tetragonal zirconium nickel silicide ZrNi<sub>2</sub>Si<sub>2</sub> in I4/mmm
functional: r2SCAN meta-GGA
lattice parameter a: 3.751 Å
c-axis length: 9.642 Å
crystal density: 6.484 g cm⁻³
mean NN distance: 2.381 Å
min. Zr–1NN distance: 2.896 Å
largest Zr–ligand distance in the first coordination shell: 3.054 Å
experiment: a = 3.75, c = 9.68 Å (diffraction)